Simulation summary

crystal  space group  system  method  remark  result  measured
beta-PtI<sub>2</sub>  P2<sub>1</sub>/c, No. 14  -  PBEsol  -  lattice parameter a 6.743 angstrom; lattice parameter b 8.508 angstrom; unit cell dimension c 6.865 angstrom; crystallographic density D<sub>x</sub> 7.837 g/cm³; mean nearest-neighbour (NN) spacing 2.595 angstrom; conventional-cell β 105.0 degrees  density 7.65 g/cm³
(0 0 1)-oriented NaCl-type NaBr surface  -  15.1 Å film  LDA+SOC  -  conduction band minimum below the vacuum level 2.7 eV  NaBr (Fm-3m): electron affinity 0.4 eV (experimental parameter quoted from the review by Poole et al.)
K2PtC2  P-3m1  Co substituting for Pt, 1 in 6  PBEsol  doubtful  substitutional energy 2.2 eV  -
(1 0 0)-oriented C1 Ge2 Si5 surface  I-4, No. 82  10.5 Å film  PBEsol  doubtful: it includes the strain energy of another functional's geometry  E<sub>surf</sub> 1.5 J m-2  -
YZrB4  Immm  -  PBE  -  crystallographic density D<sub>x</sub> 5.561 g/cm³; mean nearest-neighbour (NN) spacing 2.114 angstrom; lattice parameter a 3.226 angstrom; lattice parameter b 5.600 angstrom; unit cell dimension c 7.386 angstrom; average bond length from Y to its 12 closest atoms 2.627 angstrom  -
W3MoSe4Te4  Pmm2  Bi substituting for Te (next to 1 Mo and 2 W), 25% Bi  AM05  -  calculated gap between the highest occupied and lowest unoccupied levels 0.000 eV  -
HfZrSi4  Pmma  (100) surface, 3.7 Å film  PBE  -  E<sub>surf</sub> 1.6 J m-2  -
HfMoSi2C4  P3m1  -  PBE  -  electronic density of states near the Fermi level (within about 0.4 eV) 0.284 states/eV per atom  -
(0 1 0)-oriented Ge2 Pt1 surface  Pnnm, No. 58  12.4 Å film  optB86b-vdW  -  electronic density of states near the Fermi level (within about 0.2 eV) 0.436 states/eV per atom  -
Mg1 O4 Zn3  Amm2, No. 38  Mn incorporated on the Zn sublattice (Mn<sub>Zn</sub>) (site 1 of 2), 1 in 12  PBE  -  lattice parameter a 3.302 angstrom; lattice parameter b 7.924 angstrom; unit cell dimension c 7.930 angstrom; average distance from the impurity site to the 4 nearest atoms 2.050 angstrom; relative change in volume per atom 0.551 %  -
Cl1 Cu1 La1 N1  R3m, No. 160  -  PBE  doubtful  shortest interatomic distance d<sub>min</sub> 1.829 angstrom  -
spinel MgIn<sub>2</sub>O<sub>4</sub>  Fd-3m, No. 227  -  SevenNet-0 (machine-learned potential)  -  longitudinal acoustic velocity (polycrystalline average) 5.839 km/s; v<sub>t</sub> (polycrystal) 2.955 km/s; Debye characteristic temperature from elastic data 416.3 K  -